Computed values

| Formula | Symmetry | System | Theory | Remark | Result | observed |
|---|---|---|---|---|---|---|
| BaRhPdBi2 | P21/m | - | rMS-RPBEl | - | theoretical band gap 0.0 eV | - |
| Rh2S3 | Pbcn | (010) surface, 8.9 Å film | HISS | - | ionization potential 6.4 eV | - |
| SrZrO3 | C2/m | - | HSE | - | theoretical widest gap near the Fermi level 5.393 eV; theoretical gap between filled and empty levels 5.393 eV | - |
| Pt3Au | Pm-3m | - | EAM (force field) | - | bulk modulus 173 GPa | - |
| In2AlGa2P4As | Cm | - | PET-OMAD-S (machine-learned potential) | - | shear modulus (Hill average) 34.96 GPa; Young's modulus (Hill average) 89.86 GPa; highest zone-centre vibration of the computed cell 416.1 cm⁻¹; energy of mixing from In2Al3P4As and In2Ga3P4As in the Imm2 structure -0.991 meV/atom; Poisson's ratio (Hill average) 0.285; Vickers hardness (empirical estimate) 5.280 GPa | - |
| Ni2CuAl5 | R3m | (11-20) slab, 6.9-Å-thick slab | HSE | - | theoretical band gap 0.0 eV | - |
| Zr2Ni4GaSb | P-3m1 | V_Ga⁰ defect, pure-element reservoirs, 32-atom supercell | HSE | doubtful: it includes the strain energy of another functional's geometry | formation energy 3.5 eV | - |
| AlTiSiN | P63mc | - | r²SCAN | - | lattice constant a 2.830 Å; lattice constant c 13.84 Å; density 4.045 g/cm³; mean distance to the nearest neighbour 2.198 Å; shortest distance between two atoms 1.899 Å | - |
| LaAu3As2 | P-1 | Zr_La defect, 1 in every 4 substituted | GGA-PBEsol | - | substitution energy 2.2 eV | - |
| SrAu2AgGe | - | (010)-oriented film, thickness ≈ 9 Å, indexed as {100} in the underlying tetragonal cell, Si substituted for the outermost Ge | GGA-PBEsol | - | mean distance to the nearest neighbour 2.646 Å; height between the outermost atoms 7.091 Å; distance from a replaced site to the nearest atom of the rest of the film 2.377 Å | - |
| HfZr2Cr2N5 | C2/m | V_Zr⁰ defect, supercell of 30 atoms | r2SCAN-L | - | density of states within about 0.4 eV of the Fermi level 0.253 states/eV per atom; spin polarisation near the Fermi level -9.59 %; net spin moment of the cell 14.95 μB; largest spin moment on one atom 2.609 μB | - |
| ordered GeS0.5Se0.5 | Cm | S_Se⁰ defect (site 2 of 4), supercell of 48 atoms | HISS | - | theoretical widest gap near the Fermi level 0.611 eV; theoretical gap between filled and empty levels 0.611 eV | undoped GeS0.5Se0.5 (alloy, Pnma): band gap = 1.28 eV (optical absorption) |
| ordered Ga0.8Al0.2As | Cm | (010) slab, 4.0-Å-thick slab | DFT-LDA | - | theoretical smallest direct gap 1.833 eV | Ga0.8Al0.2As (alloy, F-43m): band gap = 1.7 eV (film, host layers of quantum well solar cell) |
| Ni8B3C | P422 | - | RPA@r2SCAN | doubtful: the cell and its end members may not have kept one structure | energy of mixing from Ni2B and Ni2C in the I4/mcm structure 5.009 meV/atom | - |
| Ca2Rh3Al | R-3m | Zn substituting for Al, 1 in 4 | r2SCAN+SOC | - | density of states within about 0.4 eV of the Fermi level 0.641 states/eV per atom | - |
| Co3Ga3Ge | R-3m | - | BLYP | - | density of states within about 0.4 eV of the Fermi level 0.611 states/eV per atom; spin polarisation near the Fermi level -7.80 %; largest spin moment on one atom 0.371 μB | - |
| YCu3Se3 | R-3 | Mg_Cu defect, 1 in every 12 substituted | DD-r2SCANH | - | theoretical gap between filled and empty levels 0.000 eV | - |
| cubic NpPd3 | - | - | HSE | - | density of states within about 0.4 eV of the Fermi level 0.363 states/eV per atom; largest spin moment on one atom 3.136 μB | ordered moment = 2 μB (for Np, 4.2 K) |
| Pt3Cu | P4/mmm | - | HISS | - | theoretical band gap 0.0 eV | - |
| InGaAl3N5 | Cm | - | HSE | - | theoretical widest gap near the Fermi level 3.131 eV; theoretical gap between filled and empty levels 3.131 eV | - |
| ordered Ba0.5Sr0.5RuTeO6 | C2 | - | HISS | - | hole mass (harmonic mean over directions) 2.782 m_e; largest spin moment on one atom 1.379 μB; energy of mixing from SrRuTeO6 and BaRuTeO6 in the P312 structure 7.433 meV/atom | - |
| Al2BP3 | Imm2 | - | GGA-PBEsol | - | formation energy -0.4 eV per atom | - |
| Cu3V2O8 | P21/c | Bi substituting for Cu (site 1 of 2), 1 in 6 | PBE0-1/3 | not the ground state; doubtful | theoretical widest gap near the Fermi level 2.832 eV | undoped Cu3V2O8 (phase not stated): band gap = 2.28 eV (hydrothermal sample, PVP-assisted) |
| Ag4TeO4S | P213 | Cu substituting for Ag (3-fold site), 1 in 16 | MACE-MPA-0 (machine-learned potential) | - | substitution energy 0.2 eV | - |